Formula & Space group & System & Method & Remark & Result & expt. \\
\hline
Sr$_2$NaO$_2$Br & R$\bar{3}$m, No. 166 & - & PBEsol & doubtful & m$_h$* (harmonic average over directions) 4.268 m_0 & - \\
Si7C & Pmm2 & -0.8% uniaxial strain along [100] & MEAM (force field) & - & V/N 18 Å^3/atom & - \\
BaSrPb$_2$Br$_8$ & P$\bar{1}$, No. 2 & - & r2SCAN+rVV10+SOC & - & m$_h$* (harmonic average over directions) 1.136 m_0; ΔH$_{mix}$ relative to SrPbBr$_4$ (C2/m) and BaPbBr$_4$ (C2/m) 1.771 meV per atom & - \\
Ir (iridium) & R$\bar{3}$m, No. 166 & - & PET-OMAD-S (machine-learned potential) & - & V/N 14 Å^3/atom & Ir (Fm-3m): volume 14.15 Å³/atom (diffraction) \\
Ti$_2$MoSi$_2$ & C2/m, No. 12 & - & r²SCAN & - & ΔH$_f$ -0.3 eV/atom & - \\
alpha-zinc pyrovanadate & - & +1.5% shear strain between [010] and [100] & r²SCAN & without LO-TO splitting & highest phonon wavenumber at q = 0 (without LO–TO splitting) 980 cm-1 & - \\
Hf$_2$Ge & I4/mcm, No. 140 & -3% biaxial strain in the (001) plane, other dimensions held & LDA & - & near-Fermi-level density of states (DOS, window half-width ≈ 0.2 eV) 0.449 states/eV per atom & - \\
NbW3CN3 & P3m1 & - & LDA & - & near-Fermi-level density of states (DOS, window half-width ≈ 0.2 eV) 0.374 states/eV per atom & - \\
SrRuIrSe$_6$ & P312, No. 149 & - & PBEsol & - & near-Fermi-level density of states (DOS, window half-width ≈ 0.2 eV) 0.461 states/eV per atom & - \\
ScAgZnAl & F-43m & +3% biaxial strain in the (001) plane & MACE-MPA-0 (machine-learned potential) & - & lowest zone-center optical phonon frequency (negative if imaginary) 106.3 cm-1 & - \\
MgSc$_3$N & Pm$\bar{3}$m, No. 221 & - & LDA & - & ΔH$_f$ -1.0 eV/atom & - \\
VWIr2 & Cmmm & - & TPSS & - & ΔH$_f$ -0.4 eV/atom & - \\
Ba$_2$Sr$_2$Bi$_2$O & I4/mmm, No. 139 & - & r²SCAN & - & m$_h$* (harmonic average over directions) 0.263 m_0; maximum zone-centre phonon frequency ω$_{max}$ of the modelled cell 223.1 cm-1 & - \\
CaPd$_5$Si & P4/mmm, No. 123 & - & SCAN & doubtful: it includes the strain energy of another functional's geometry & ΔH$_f$ -0.7 eV/atom & - \\
TiPdS2 & R-3m & - & PET-OMat-S (machine-learned potential) & - & Voigt–Reuss–Hill shear modulus 30.82 GPa; VRH-averaged elastic modulus E 81.69 GPa; stiffness matrix element C11 102.7 GPa; stiffness matrix element C12 22.87 GPa; stiffness matrix element C13 66.35 GPa; stiffness matrix element C33 321.1 GPa & - \\
ScTiCu$_4$Al$_2$ & P4/mmm, No. 123 & - & optB88-vdW & - & near-Fermi-level density of states (DOS, window half-width ≈ 0.2 eV) 0.310 states/eV per atom & - \\
Tl2AlH5 & P4/mmm & - & HSE06 & - & θ$_D$^el 189.3 K & - \\
AuAlSiSe$_4$ & I$\bar{4}$, No. 82 & - & PET-OMat-S (machine-learned potential) & - & stiffness matrix element C44 26.30 GPa; Poisson's ratio (Hill) 0.291; longitudinal sound velocity v$_l$ (polycrystalline) 3.277 km s⁻¹; transverse wave speed c$_T$ in a polycrystalline solid 1.779 km s⁻¹; θ$_D$^el 202.2 K & - \\
CdSiN2 & I-42d & at 8 GPa & r²SCAN & - & ΔV/V$_0$ -3.766 % & - \\
Pb$_6$CdS$_7$ & I4/mmm, No. 139 & - & HSE06 & without LO-TO splitting & highest phonon wavenumber at q = 0 (without LO–TO splitting) 298 cm-1 & - \\
AlRhF$_6$ & R$\bar{3}$, No. 148 & - & PBEsol & - & Voigt–Reuss–Hill shear modulus 47.09 GPa; VRH-averaged elastic modulus E 107.0 GPa; stiffness matrix element C11 98.80 GPa; stiffness matrix element C12 -9.11 GPa; stiffness matrix element C13 42.97 GPa & - \\
Ca$_2$Mg$_2$Ag$_3$AuZn$_2$ & C2, No. 5 & - & BEEF-vdW & - & near-Fermi-level density of states (DOS, window half-width ≈ 0.4 eV) 0.466 states/eV per atom; ΔH$_{mix}$ relative to CaMgAu$_2$Zn (I$\bar{4}$m2) and CaMgAg$_2$Zn (I$\bar{4}$m2) -2.018 meV per atom & - \\
TiCrSe2 & P-31m & - & PBEsol & doubtful & magnetization M 0.6 μ_B/atom & - \\
MgCdPb2As4 & I-4 & - & r²SCAN & - & ΔH$_f$ -0.2 eV/atom & - \\